Task: estimate the vdW-DF result for tetragonal Sn₂Pb₃Se₅ (space group I4/mmm, tetragonal) ((001) in-plane biaxial strain of +0.5%).
Answer: calculated bandgap energy 0.15 eV

Q: What does r²SCAN give for cubic PbCaRb₂Br₆ (space group Fm3̄m, cubic) (fixed Cs₂CaPbBr₆ cell)?
A: The calculated bandgap energy is 4.23 eV.

Q: What does HSE06 give for trigonal InSb₄Te₇ (space group P3̄m1, trigonal)?
A: The calculated bandgap energy is 0.00 eV.

Q: What does r²SCAN+D3(BJ) give for orthorhombic MoW₃Se₆Te₂ (space group Pmm2, orthorhombic) (shear strain of +6.75% between the [010] and [001] directions)?
A: The calculated bandgap energy is 0.90 eV.

Q: What does HSE06 give for orthorhombic Al₂PAs (space group Pmn2₁, orthorhombic) ([010] axis strained by +2.4%, remaining dimensions unchanged)?
A: The calculated bandgap energy is 2.18 eV.

Task: estimate the LDA result for Y3Ir (space group Cmcm) (at 8 GPa).
Answer: calculated bandgap energy 0.00 eV
Measurements on Y3Ir (Pnma) at ambient pressure find a band gap of 0 eV (metallic, no gap).

Q: What does LDA give for hexagonal FeY₆As₂ (space group P6̄2m, hexagonal)?
A: The calculated bandgap energy is 0.00 eV.

Task: estimate the LDA result for orthorhombic Ag₄ZrHf (space group Immm, orthorhombic).
Answer: calculated bandgap energy 0.00 eV

Task: estimate the LAK result for trigonal Ga₃B₂SbN₃As₃ (space group P31m, trigonal).
Answer: calculated bandgap energy 0.00 eV

Task: estimate the SCAN result for tetragonal ZrHf₃O₈ (space group P4̄m2, tetragonal).
Answer: calculated bandgap energy 4.93 eV

Task: estimate the HSE06 result for orthorhombic CuAlBaTe₂Se (space group Cmc2₁, orthorhombic).
Answer: calculated bandgap energy 0.82 eV

Task: estimate the HSE06 result for gamma-CuTi-type AgTi (under uniaxial strain of +0.8% in the [110] direction).
Answer: calculated bandgap energy 0.00 eV

Q: What does r²SCAN give for Ca2SnO4 (space group Pbam) (-1.5% biaxial strain in the (001) plane)?
A: The calculated bandgap energy is 3.49 eV.
Experimentally, unstrained Ca2SnO4 (Pbam) has a band gap of 5.05 eV.

Task: estimate the LDA result for triclinic C₈H₁₄O₆Se₂ (space group P1̄, triclinic).
Answer: calculated bandgap energy 4.28 eV

Q: What does PBE0-1/3 give for In5AlP6 (space group Pm) (+2.25% biaxial strain in the (010) plane)?
A: The calculated bandgap energy is 2.50 eV.

Task: estimate the HSE06 result for Y3GaO6 (space group Cmc21) (+0.8% uniaxial strain along [100]).
Answer: calculated bandgap energy 5.42 eV
Experimentally, unstrained Y3GaO6 (Cmc21) has a band gap of 5.49 eV (powder, UV-visible absorption).

Task: estimate the HSE06 result for orthorhombic GaIn₂S (space group Cmcm, orthorhombic) ((010) in-plane biaxial strain of -1%).
Answer: calculated bandgap energy 0.00 eV

Q: What does HSE06 give for cubic SnOsVLi (space group F4̄3m, cubic) (fixed LiNbOsSn cell)?
A: The calculated bandgap energy is 0.80 eV.

Q: What does r²SCAN give for rhombohedral In₄CdSb₄Se (space group R3m, rhombohedral)?
A: The calculated bandgap energy is 0.00 eV.

Task: estimate the optPBE-vdW result for PtZn8 (space group I4/mmm) (on the lattice of PtAu8).
Answer: calculated bandgap energy 0.00 eV

Q: What does HSE12s give for rhombohedral CoMn₃V₂Si₂ (space group R3m, rhombohedral) (remark: doubtful)?
A: The calculated bandgap energy is 1.04 eV.

Q: What does HSE06 give for LaPtAu2 (space group C2/c) (at 4.5 GPa)?
A: The calculated bandgap energy is 0.00 eV.

Task: estimate the r²SCAN result for rhombohedral In₂CoFe₄ (space group R3̄m, rhombohedral) (under uniaxial strain of -0.75% in the [0001] direction).
Answer: calculated bandgap energy 0.00 eV

Task: estimate the PBEsol result for SnCd2STe2 (space group Imm2) (on the lattice of SnGe2STe2).
Answer: calculated bandgap energy 0.00 eV